Calculated properties

Task: estimate the rev-vdW-DF2 result for ZrSnPt2Se8 (space group #1) ((001) in-plane biaxial strain of +1%).
Answer: calculated smallest direct gap 0.744 eV

Q: What does HSE give for K2AuCuSe2 (space group #12)?
A: The calculated smallest direct gap is 2.424 eV.

Task: estimate the GGA-PBEsol result for NaLaHf2O6 (space group #146).
Answer: calculated smallest direct gap 4.211 eV

Task: estimate the PBE0@PBE result for indium fluoride (space group #167).
Answer: calculated smallest direct gap 7.114 eV
As measured, it has a band gap of 8.2 eV.

Task: estimate the HSE result for kesterite CZTSe ((110) biaxial strain, ε∥ = +2.25%, ε⊥ = 0).
Answer: calculated smallest direct gap 0.659 eV
When unstrained Cu2ZnSnSe4 (I-4) is measured, the band gap is 1.0 eV.

Task: estimate the HSE result for PbTi3O7 (space group #11).
Answer: calculated smallest direct gap 3.639 eV

Task: estimate the GGA-PBEsol result for InSc2Al4N7 (space group #160) ((0001) in-plane biaxial strain of +1%).
Answer: calculated smallest direct gap 1.567 eV

Q: What does HSE give for Pb2Zn2SeTe3 (space group P3m1)?
A: The calculated smallest direct gap is 1.881 eV.

Task: estimate the M06-HF result for CuAlSiTe4 (space group #82) ((001) in-plane biaxial strain of -3%).
Answer: calculated smallest direct gap 6.754 eV

Task: estimate the optB88-vdW result for C5As4 (space group #161).
Answer: calculated smallest direct gap 1.891 eV

Q: What does PBEsol+SOC give for galena (PbS) (space group Fm-3m) (+1% biaxial strain in the (110) plane) (remark: doubtful: the gap is so narrow that the bands may be crossed or inverted)?
A: The calculated smallest direct gap is 0.154 eV.
As measured, unstrained PbS (rocksalt, Fm-3m) has a smallest direct gap of 0.41 eV (300 K).

Q: What does vdW-DF3-opt1 give for MgCd3SSe3 (space group #156) ((0001) in-plane biaxial strain of -3%)?
A: The calculated smallest direct gap is 0.758 eV.

Task: estimate the r²SCAN result for La3FeGaS7 (space group P63) (no spin).
Answer: calculated smallest direct gap 1.358 eV

Task: estimate the DD-r2SCANH result for Na2Ba2UO2S4 (space group #2) (under uniaxial strain of +1.2% in the [001] direction).
Answer: calculated smallest direct gap 3.354 eV

Q: What does LDA (VWN) give for BaHfPb2O6 (space group F-43m)?
A: The calculated smallest direct gap is 2.490 eV.

Task: estimate the GGA-PBEsol result for Bi3SbTe3 (space group #11).
Answer: calculated smallest direct gap 0.372 eV